| formula | symmetry | case | functional | remark | average volume per atom [Å3/atom] | experimental value |
|---|---|---|---|---|---|---|
| Ba2SnTiO6 | P4/mmm, no. 123 | -1% biaxial strain in the (110) plane | CHGNet 0.3.0 (machine-learned potential) | - | 13.8 | - |
| NbSSe | P-6m2, no. 187 | - | PBE+D3(BJ) | - | 19.9 | - |
| rock-salt tin(II) telluride | Fm-3m, no. 225 | - | r2SCAN meta-GGA | - | 32.2 | volume = 31.45 Å³/atom (diffraction) |
| Co2AgAu | P-6m2, no. 187 | +1.5% uniaxial strain along [1-100] | MACE-MPA-0 (machine-learned potential) | - | 14.9 | - |
| MoSSe | P63mc | - | DFT-LDA | - | 18.0 | - |
| AgGa | Pm-3m, no. 221 | - | r2SCAN meta-GGA | - | 17.3 | volume = 15.94 Å³/atom (diffraction) |
| Mg2Pd | P6222 | - | EAM (force field) | doubtful: it relaxed to a cell whose proportions differ from the given one's by over 8% | 20.5 | - |
| Ni2PAs | C2/m | at 2 GPa | DFT (PBEsol) | - | 12.9 | - |
| Cs2Pb2Cl3I3 | P-4m2, no. 115 | - | PET-MAD-S 1.6 (machine-learned potential) | - | 44.1 | - |
| Sn2SSe | Pmn21, no. 31 | - | rev-vdW-DF2 | - | 26.1 | - |
| iridium (Ir) | - | at 15 GPa | rSCAN | - | 13.7 | Ir (Fm-3m) at ambient pressure: volume = 14.15 Å³/atom (diffraction) |
| cubic perovskite lead metastannate | - | - | DFT (PBEsol) | - | 13.5 | PbSnO3 (Fd-3m): volume = 15.39 Å³/atom (diffraction) |
| NbW | Pm-3m, no. 221 | - | rVV10 | - | 17.4 | - |
| rock-salt lead selenide | Fm-3m, no. 225 | +1.6% biaxial strain in the (110) plane | DFT (PBEsol) | - | 28.9 | unstrained PbSe (Fm-3m): volume = 28.45 Å³/atom (120 K, diffraction) |
| Au3Mg | Pm-3m, no. 221 | - | DFT (PBEsol) | - | 16.9 | Au3Mg (Cmcm): volume = 16.92 Å³/atom (diffraction) |
| PdNiGe2 | Pmn21 | +2% uniaxial strain along [010] | PET-OMAD-S (machine-learned potential) | - | 14.6 | - |